{"formula": "lead sulphide", "sg": "P-1", "xc": "r²SCAN+rVV10", "volume per atom [Å³/atom]": 26.6, "expt.": "PbS (Fm-3m): volume 25.98 Å³/atom (200 K, diffraction)"}
{"formula": "Ag1 O40 Sc15 Se8", "sg": "P1", "xc": "DFT (r2SCAN)", "volume per atom [Å³/atom]": 13.5}
{"formula": "Al1 Be1 Ga1 N4 Si1", "sg": "I-4", "xc": "DFT (r2SCAN)", "volume per atom [Å³/atom]": 9.6}
{"formula": "calcium aluminum tantalum oxide Ca2AlTaO6", "sg": "R3", "xc": "DFT (r2SCAN)", "volume per atom [Å³/atom]": 12.1}
{"formula": "Lu14 O47 Si14", "sg": "P1", "xc": "DFT (r2SCAN)", "volume per atom [Å³/atom]": 12.8}
{"formula": "ScMgGeAs", "sg": "Cmcm", "xc": "DFT (r2SCAN)", "volume per atom [Å³/atom]": 20.9}
{"formula": "BiHf7Si7BO32", "sg": "P-42m", "xc": "r²SCAN+rVV10", "volume per atom [Å³/atom]": 10.6}
{"formula": "strontium ruthenium oxide SrRuO4", "sg": "P-6", "xc": "DFT (r2SCAN)", "volume per atom [Å³/atom]": 16.6}
{"formula": "Cu1 Ge4 P2 Pd1 S2 Zr4", "sg": "P-4m2", "xc": "DFT (r2SCAN)", "volume per atom [Å³/atom]": 17.0}
{"formula": "Nd2IrAg", "sg": "P21/m", "xc": "DFT (r2SCAN)", "volume per atom [Å³/atom]": 24.8}
{"formula": "cobalt vanadium oxide CoVO4", "sg": "P2/c", "xc": "r²SCAN+U", "volume per atom [Å³/atom]": 9.0}
{"formula": "Ti-Cu-Au compound Ti3CuAu2", "sg": "Pmma", "xc": "DFT (r2SCAN)", "volume per atom [Å³/atom]": 16.0}
{"formula": "gallium iridium oxide GaIrO4", "sg": "Cmmm", "xc": "DFT (r2SCAN)", "volume per atom [Å³/atom]": 10.4}
{"formula": "GaTiO3", "sg": "C2/m", "xc": "DFT (r2SCAN)", "volume per atom [Å³/atom]": 11.1}
{"formula": "yttrium aluminum monoclinic", "sg": "P2_1/c", "xc": "HSEsol", "volume per atom [Å³/atom]": 13.2, "expt.": "volume 13.60 Å³/atom (293 K, diffraction)"}
{"formula": "Ag16 Mg8 Ru1 Se32 Si7", "sg": "P-42m", "xc": "HSEsol", "volume per atom [Å³/atom]": 24.5}